Simulation summary

* In₅Al₃P₇As (space group R3m, no. 160), point defect V_In[0] (site 2 of 5), simulation box of 64 atoms: GGA-PBEsol maximum site-projected spin moment 0.352 Bohr magnetons
* Fe3Ge (space group Fm-3m): MS2 maximum site-projected spin moment 2.427 Bohr magnetons; vs expt.: Fe3Ge (Pm-3m): ordered moment 2.2 μB (for Fe, magnetization and Mossbauer spectroscopy)
* LiMnCl₃ (space group R3̄, no. 148): WC maximum site-projected spin moment 4.355 Bohr magnetons
* InSnVBr₆ (space group P312, no. 149): GGA-PBEsol maximum site-projected spin moment 1.998 Bohr magnetons
* ZrCo2Al (space group Fm-3m), (110) surface, 6.4 Å film: GGA-PBEsol maximum site-projected spin moment 0.000 Bohr magnetons
* YIr₂O₆ (space group P3̄1m, no. 162), (112̄0) slab, d_slab = 5.2 Å: HSE12s (remark: not the ground state) maximum site-projected spin moment 0.678 Bohr magnetons
* ZnReF₆ (space group R3̄, no. 148), (112̄0) slab, d_slab = 5.2 Å: r²SCAN maximum site-projected spin moment 1.628 Bohr magnetons
* trilithium hexafluorovanadate (Li₃VF₆) (space group C2/c, no. 15): vdW-DF2 maximum site-projected spin moment 1.822 Bohr magnetons